First-principles data

compound  symmetry  theory  static dielectric constant  experimental value
CaIn2O4  Pnma, No. 62  r²SCAN  19.3  -
monoclinic Sc2O3  -  r²SCAN  23.2  Sc2O3 (Ia-3): static permittivity = 14
SrAuO2  C2/m, No. 12  PBE0  13.0  -
LiTa3O8  C2/c, No. 15  r2SCANh  26.2  -
Tb2HgO4  C2/m, No. 12  r2SCANh  12.6  -
rutile-type ZrO2  -  r²SCAN  34.3  ZrO2 (phase not stated): static permittivity = 25 (approximate value)
CaZrSi2O7  C2  r2SCAN+rVV10  10.8  -
YSbSe3  Pnma, No. 62  r2SCAN+rVV10  30.5  -
Ba4Ta2O9  C2/c, No. 15  HSE  62.0  -
ZnIn2SnP4  I-42m  r²SCAN  12.8  -
K2NiF4-type Ba2PbO4  -  B3LYP  34.7  -
CaHoV2O6  P21, No. 4  r2SCAN+U, with HSE06's ε∞  24.4  -
γ-Ca2SiO4  -  PBE0  7.6  -
Ga2AlN3  Imm2, No. 44  r2SCANh  8.9  -
InAlN2  Pna21, No. 33  r²SCAN  10.2  -
RaCaF4  Cmc21  r2SCAN+rVV10  9.5  -